- rhombohedral chromic sulfide (space group No. 148): PBE calculated band gap 0.35 eV [lab value: band gap = 0.98 eV (powder, UV-Vis absorption)]
- barium metatitanate (BaTiO3) (space group No. 221), at the lattice parameters of SrTiO3: PBE mean distance to the nearest neighbour 2.134 Å, mean distance from the Ba site to its 12 nearest neighbours 2.787 Å
- hexagonal dilithium peroxide (space group No. 194), under biaxial strain of -1.5% in the (0001) plane: PBE0@PBE calculated smallest direct gap 5.171 eV [lab value: unstrained LiO (P63/mmc): optical gap = 3.0 eV (powder, 295 K, UV/Vis diffuse reflectance)]
- dizirconium silicide (Zr2Si) (space group No. 166): rev-vdW-DF2 lowest optical phonon at the zone centre (negative if imaginary) 177.0 cm⁻¹
- ordered Hf0.5Zr0.5N (space group No. 123), under an applied pressure of 3 GPa: PBE (remark: without LO-TO splitting) highest zone-center phonon 522 cm-1
- hexagonal cadmium(II) telluride: revTPSS formation energy -0.36 eV/atom [lab value: CdTe (ZnS type, F-43m): formation enthalpy = -24.33 kcal/mol (298 K)]
- ordered Zr0.25Ti0.75O2 (space group No. 21): PBEsol+U volume 12.1 Å³/atom
- chalcopyrite CGSe, +1.5% equibiaxial strain in (001), other strain components zero: PET-OMat-S (machine-learned potential) energy relative to the unstrained cell 4.037 meV/atom, mean in-plane stress, positive in tension 1.839 GPa
- 4H-SiC (space group P63mc), +1% biaxial strain in the (0001) plane: Tersoff (force field) lowest optical phonon at the zone centre (negative if imaginary) 232.0 cm⁻¹
- Cd3Na (space group No. 221): AM05 calculated band gap 0.00 eV
- NbHfP2 (space group No. 187), under uniaxial strain of -0.75% in the [1-100] direction: MACE-MPA-0 (machine-learned potential) energy relative to the unstrained cell 0.298 meV/atom, uniaxial stress, positive in tension -0.783 GPa
- SrAg2O2 (space group I41/amd): PBEsol calculated smallest direct gap 1.511 eV
- Ni3PtFe (space group No. 107), under biaxial strain of -1% in the (001) plane: PET-OMat-S (machine-learned potential) volume 12.0 Å³/atom
- ordered In0.75Ga0.25P (space group No. 215): PBEsol+D3(BJ) shear modulus (Hill average) 35.62 GPa, Young's modulus (Hill average) 92.02 GPa, elastic constant C11 104.8 GPa, elastic constant C12 58.07 GPa, elastic constant C44 47.27 GPa
- cuprite (red copper oxide), under uniaxial strain of +1.5% in the [111] direction: rigid-ion Morse (force field) volume 13.0 Å³/atom [lab value: unstrained Cu2O (Pn-3m): volume = 12.97 Å³/atom (diffraction)]
- Ga2InSb3 (space group No. 156), under an applied pressure of 1.5 GPa: LAK calculated smallest direct gap 0.367 eV
- LaSb2As3 (space group P-6m2), -0.75% biaxial strain in the (10-10) plane: LDA density of states within about 0.2 eV of the Fermi level 0.375 states/eV per atom, energy relative to the unstrained cell 0.889 meV/atom, mean in-plane stress, positive in tension -0.727 GPa
- AlB3N4 (space group Imm2), at 3 GPa: GFN1-xTB (tight binding) (remark: doubtful: it relaxed to a cell whose proportions differ from the given one's by over 8%) volume 10.0 Å³/atom
- δ2-molybdenum mononitride, under biaxial strain of +2.25% in the (0001) plane: PBE density of states within about 0.2 eV of the Fermi level 0.499 states/eV per atom, mean Fermi velocity 6.546 10⁵ m/s, energy relative to the unstrained cell 19.62 meV/atom, mean in-plane stress, positive in tension 13.14 GPa
- WTiO5 (space group No. 31): PBE formation energy -2.46 eV/atom
- Mg3N2O8 (space group P21/c): PBE bulk modulus 70 GPa
- Pb4TeSe3 (space group Pm-3m), -3.6% uniaxial strain along [111]: PET-MAD-S 1.6 (machine-learned potential) (remark: without LO-TO splitting) highest zone-center phonon 91 cm-1
- antifluorite rubidium(I) oxide: PBE (remark: doubtful) hole mass (harmonic mean over directions) 3.490 m_e
- SeBr (space group Aea2), at 8 GPa: rev-vdW-DF2 (remark: doubtful) electron effective mass 0.38 m_e